DFT results

tetragonal Au3Cd in I4/mmm, No. 139, +2% strain applied along the [110] axis / SCAN / electronic density of states near the Fermi level (within about 0.2 eV): 0.280 states/eV per atom / ⟨v_F⟩: 13.61 10⁵ m/s
1T-TiSe2 in P-3m1, +0.75% uniaxial strain along [1-100] / LDA / electronic density of states near the Fermi level (within about 0.2 eV): 0.341 states/eV per atom / ⟨v_F⟩: 3.558 10⁵ m/s
rhombohedral Pd4B in R-3m, No. 166 / r2SCAN / electronic density of states near the Fermi level (within about 0.2 eV): 0.527 states/eV per atom
trigonal Hf2Ni3CuAl2 in P3m1, No. 156 / LDA / electronic density of states near the Fermi level (within about 0.2 eV): 0.460 states/eV per atom
CaMg2Ru in Cmcm / LDA / electronic density of states near the Fermi level (within about 0.2 eV): 0.498 states/eV per atom
orthorhombic SrYMg4Pt2 in Amm2, No. 38, +2% strain along [100], no Poisson relaxation / HSE03 / electronic density of states near the Fermi level (within about 0.2 eV): 0.476 states/eV per atom
SrMg2Hg2 in I4/mmm, +2.4% biaxial strain in the (100) plane, other dimensions held / HSE06 / electronic density of states near the Fermi level (within about 0.2 eV): 0.504 states/eV per atom / elastic strain energy: 8.593 meV per atom / half-trace of the in-plane stress tensor (compression negative): 1.988 GPa
tetragonal Au2CuPbTe4 in I-42m, No. 121 / r2SCAN / electronic density of states near the Fermi level (within about 0.2 eV): 0.509 states/eV per atom / VRH shear modulus G: 12.09 GPa / isotropic Young's modulus in the Voigt–Reuss–Hill (VRH) scheme: 33.65 GPa / c11: 61.63 GPa / c12: 45.75 GPa / c13: 47.93 GPa
rhombohedral Sc3Hf2N4 in R-3m, No. 166, -0.5% strain applied along the [0001] axis / PBEsol / electronic density of states near the Fermi level (within about 0.2 eV): 0.322 states/eV per atom / elastic strain energy: 0.264 meV per atom / uniaxial stress σ (positive in tension): -1.450 GPa
tetragonal Rh5CuGa4 in P4/mmm, No. 123, with the lattice vectors of Co5CuGa4 / GAM / electronic density of states near the Fermi level (within about 0.2 eV): 0.280 states/eV per atom
rhombohedral Au2Al2C3 in R3m, No. 160, at p = 1.5 GPa / r2SCAN / electronic density of states near the Fermi level (within about 0.2 eV): 0.386 states/eV per atom
B19 TiAu in Pmma, No. 51, +1.5% strain applied along the [010] axis / MS2 / electronic density of states near the Fermi level (within about 0.2 eV): 0.804 states/eV per atom / ⟨v_F⟩: 3.419 10⁵ m/s / spin polarization near the Fermi level: 7.33 % / largest local magnetic moment (spin contribution): 0.905 μB; vs experiment: unstrained TiAu (orthorhombic Pmma): ordered moment 0.15 μB (for Ti, neutron diffraction)
RuSe2 in P-3m1 / rev-vdW-DF2 / electronic density of states near the Fermi level (within about 0.2 eV): 1.288 states/eV per atom / ⟨v_F⟩: 2.744 10⁵ m/s / VRH shear modulus G: 18.83 GPa / isotropic Young's modulus in the Voigt–Reuss–Hill (VRH) scheme: 51.43 GPa / total energy with respect to the pyrite-type structure: 284.1 meV per atom / Poisson's ratio (Voigt–Reuss–Hill average): 0.366
A15 Nb3Sn in Pm-3n, +1.6% uniaxial strain along [001] / MS-PBEl / electronic density of states near the Fermi level (within about 0.2 eV): 1.253 states/eV per atom
tetragonal Ta3MoC4 in I4/mmm, No. 139 / PBEsol / electronic density of states near the Fermi level (within about 0.2 eV): 0.400 states/eV per atom / VRH shear modulus G: 216.6 GPa / isotropic Young's modulus in the Voigt–Reuss–Hill (VRH) scheme: 537.9 GPa / c11: 767.1 GPa / c12: 141.9 GPa / c13: 134.7 GPa
cubic HfWMn4 in F-43m, No. 216 / r2SCAN-L / electronic density of states near the Fermi level (within about 0.2 eV): 1.599 states/eV per atom
Fe5PtNi2 in I4/mmm / HSEsol / electronic density of states near the Fermi level (within about 0.2 eV): 0.380 states/eV per atom / spin polarization near the Fermi level: -47.96 % / largest local magnetic moment (spin contribution): 3.375 μB
orthorhombic Al5Sc3 in Cmmm, No. 65 / HSE06 / electronic density of states near the Fermi level (within about 0.2 eV): 0.387 states/eV per atom / VRH shear modulus G: 59.19 GPa / isotropic Young's modulus in the Voigt–Reuss–Hill (VRH) scheme: 143.8 GPa / Poisson's ratio (Voigt–Reuss–Hill average): 0.215 / v_L (polycrystal): 7.346 km/s / polycrystalline shear wave velocity: 4.426 km/s
A15 tantalum / WC / electronic density of states near the Fermi level (within about 0.2 eV): 1.047 states/eV per atom
monoclinic Mn2CoS2O4 in Cm, No. 8, +0.8% strain applied along the [010] axis / LDA / electronic density of states near the Fermi level (within about 0.2 eV): 0.420 states/eV per atom / largest local magnetic moment (spin contribution): 2.663 μB
tetragonal Ta2VMo5 in I4/mmm, No. 139 / WC / electronic density of states near the Fermi level (within about 0.2 eV): 0.544 states/eV per atom
TaNi7 in Fm-3m / r2SCAN / electronic density of states near the Fermi level (within about 0.2 eV): 0.858 states/eV per atom / spin polarization near the Fermi level: -77.54 % / largest local magnetic moment (spin contribution): 0.990 μB
CrCo2Ge in P4/mmm, at 2 GPa / PBEsol / electronic density of states near the Fermi level (within about 0.2 eV): 0.494 states/eV per atom / ⟨v_F⟩: 2.451 10⁵ m/s / spin polarization near the Fermi level: 89.00 % / largest local magnetic moment (spin contribution): 2.060 μB
tetragonal ZrTaRu2 in P4/mmm, No. 123, +2.4% strain along [100], no Poisson relaxation / r2SCAN / electronic density of states near the Fermi level (within about 0.2 eV): 0.873 states/eV per atom / ⟨v_F⟩: 3.235 10⁵ m/s / elastic strain energy: 11.17 meV per atom / uniaxial stress σ (positive in tension): 8.263 GPa
hexagonal Zr4ZnCdC2 in P-6m2, No. 187 / r2SCAN-L / electronic density of states near the Fermi level (within about 0.2 eV): 0.686 states/eV per atom
monoclinic NbPt2Se4Te2 in Cm, No. 8, +0.5% strain applied along the [010] axis / r2SCAN+rVV10 / electronic density of states near the Fermi level (within about 0.2 eV): 0.466 states/eV per atom / elastic strain energy: 0.182 meV per atom / uniaxial stress σ (positive in tension): 0.486 GPa
trigonal CoCu2 in P-3m1, No. 164 / BLYP+SOC / electronic density of states near the Fermi level (within about 0.2 eV): 0.738 states/eV per atom / largest local magnetic moment (spin contribution): 1.490 μB / maximum magnitude of the site-projected orbital moment: 0.068 μB
cubic TaMo in Fd-3m, No. 227 / HSE06 / electronic density of states near the Fermi level (within about 0.2 eV): 0.647 states/eV per atom / VRH shear modulus G: 46.87 GPa / isotropic Young's modulus in the Voigt–Reuss–Hill (VRH) scheme: 132.2 GPa / c11: 373.2 GPa / c12: 183.4 GPa / c44: 27.98 GPa
MgAu5P in P4/mmm / HSE06 / electronic density of states near the Fermi level (within about 0.2 eV): 0.278 states/eV per atom
monoclinic PdPt4 in C2/m, No. 12 / WC / electronic density of states near the Fermi level (within about 0.2 eV): 1.867 states/eV per atom
rhombohedral Nb3MoC4 in R-3m, No. 166 / vdW-DF-cx / electronic density of states near the Fermi level (within about 0.2 eV): 0.408 states/eV per atom
tetragonal Ti3Co2Cu in P4/mmm, No. 123 / PBEsol / electronic density of states near the Fermi level (within about 0.2 eV): 1.173 states/eV per atom